DFT results

## La2ZnHfO6 (space group Fm-3m)
PBEsol results
density: 7.926 g/cm³
mean distance to the nearest neighbour: 2.169 Å
lattice constant a: 8.029 Å
mean distance from the Hf site to its 6 nearest neighbours: 2.015 Å

## calcium palladium arsenide (CaPd2As2) (space group I4/mmm)
PBE results
density: 6.869 g/cm³
mean distance to the nearest neighbour: 2.681 Å
lattice constant a: 4.357 Å
lattice constant c: 10.26 Å
mean distance from the Ca site to its 16 nearest neighbours: 3.344 Å
experimental value: a = 4.282, c = 10.088 Å (ThCr2Si2-type, collapsed tetragonal, powder XRD)

## ZrTaN2 (space group P4/mmm)
PBE results
density: 10.95 g/cm³
mean distance to the nearest neighbour: 2.249 Å
lattice constant a: 3.181 Å
lattice constant c: 4.497 Å
mean distance from the Zr site to its 6 nearest neighbours: 2.249 Å

## cadmium zinc gallium oxide (CdZnGa4O8) (space group F-43m), -3.6% biaxial strain in the (110) plane
PBEsol results
density: 6.563 g/cm³
mean distance to the nearest neighbour: 1.963 Å
shortest distance from Ga to its first shell of neighbours: 1.948 Å
longest distance from Ga to its first shell of neighbours: 2.041 Å
strain normal to the (110) plane: 3.566 %

## SMoO6 (space group P4/mmm)
PBE results
density: 4.070 g/cm³
mean distance to the nearest neighbour: 1.701 Å
lattice constant a: 4.971 Å
lattice constant c: 3.698 Å
mean distance from the S site to its 6 nearest neighbours: 1.692 Å

## manganese iron zirconium nitride (Mn3Fe3Zr2N2) (space group P-4m2)
PBE results
density: 7.922 g/cm³
mean distance to the nearest neighbour: 2.080 Å
lattice constant a: 3.847 Å
lattice constant c: 7.687 Å
mean distance from the Zr site to its 12 nearest neighbours: 2.720 Å

## calcium hafnium ruthenium oxide (Ca2HfRuO6) (space group C2/m)
PBE results
density: 6.089 g/cm³
mean distance to the nearest neighbour: 2.080 Å
lattice constant a: 9.597 Å
lattice constant b: 5.638 Å
lattice constant c: 5.607 Å
β of the conventional cell: 125.0 °

## indium aluminum hafnium oxide (InAlHf2O6) (space group P4/mmm)
r2SCAN results
density: 7.501 g/cm³
mean distance to the nearest neighbour: 2.153 Å
lattice constant a: 4.037 Å
lattice constant c: 8.080 Å
mean distance from the In site to its 20 nearest neighbours: 3.263 Å

## barium iron hafnium oxide (BaFe2HfO6) (space group P4/mmm)
PBE results
density: 7.821 g/cm³
mean distance to the nearest neighbour: 2.041 Å
lattice constant a: 3.823 Å
lattice constant c: 7.604 Å
mean distance from the Fe site to its 6 nearest neighbours: 1.924 Å

## Ni4TiSiO8 (space group F-43m)
PBEsol results
density: 5.389 g/cm³
mean distance to the nearest neighbour: 1.823 Å
lattice constant a: 8.147 Å
mean distance from the Si site to its 4 nearest neighbours: 1.673 Å

## marcasite-type chromium diantimonide
PBEsol results
density: 7.643 g/cm³
mean distance to the nearest neighbour: 2.658 Å
lattice constant a: 6.036 Å
lattice constant b: 6.771 Å
lattice constant c: 3.142 Å
mean distance from the Cr site to its 6 nearest neighbours: 2.660 Å
experimental value: density = 7.24 g/cm³ (loellingite), a = 6.02 Å (γ oP6, on the paper's own axes)

## Pt2GeSi (space group Pmc2_1)
PBEsol results
density: 13.07 g/cm³
mean distance to the nearest neighbour: 2.440 Å
lattice constant a: 3.662 Å
lattice constant b: 6.015 Å
lattice constant c: 5.663 Å
mean distance from the Pt site to its 10 nearest neighbours: 2.704 Å

## W2RuPt (space group Pmm2)
r2SCAN results
density: 18.35 g/cm³
mean distance to the nearest neighbour: 2.734 Å
lattice constant a: 2.775 Å
lattice constant b: 4.468 Å
lattice constant c: 4.845 Å
mean distance from the Ru site to its 12 nearest neighbours: 2.770 Å

## Ca2ScNbO6 (space group I4/m)
PBEsol results
density: 4.274 g/cm³
mean distance to the nearest neighbour: 2.074 Å
lattice constant a: 5.514 Å
lattice constant c: 8.027 Å
mean distance from the Nb site to its 6 nearest neighbours: 1.975 Å

## Zn2PI (space group R-3m)
PBEsol results
density: 5.903 g/cm³
mean distance to the nearest neighbour: 2.615 Å
lattice constant a: 3.800 Å
lattice constant c: 19.47 Å
mean distance from the Zn site to its 3 nearest neighbours: 2.473 Å

## NiFe intermetallic (space group R-3m)
PBEsol results
density: 8.823 g/cm³
mean distance to the nearest neighbour: 2.474 Å
lattice constant a: 2.474 Å
lattice constant c: 12.20 Å
shortest distance from Ni to another atom: 2.474 Å
experimental value: NiFe (tetrataenite, P4/mmm): density = 8.28 g/cm³